Simulation summary

defect chalcopyrite CdIn2Te4 [I-4] by an optimally tuned hybrid with spin-orbit coupling -> calculated band gap 1.60 eV; vs measured: band gap 1.27 eV (optical absorption)
rhombohedral aluminium carbide by HSE -> calculated band gap 2.15 eV; vs measured: band gap 2.0 eV (approximate value)
NASICON-type MnTi4(PO4)6 by r²SCAN+U -> calculated band gap 3.02 eV
K4TeO4 [P-1, triclinic] by HSE -> calculated band gap 3.08 eV
Ge2Te3 [C2/m, monoclinic] by evGW0 -> calculated band gap 1.93 eV
olivine-type cadmium orthogermanate [Pnma, orthorhombic] by HSE -> calculated band gap 2.84 eV; vs measured: band gap 3.15 eV (indirect)
Ca2HfO4 [Pbca, orthorhombic] by PBE0 -> calculated band gap 6.84 eV
Cd4ZnS5 [R3m, rhombohedral] by G0W0 with spin-orbit coupling -> calculated band gap 2.45 eV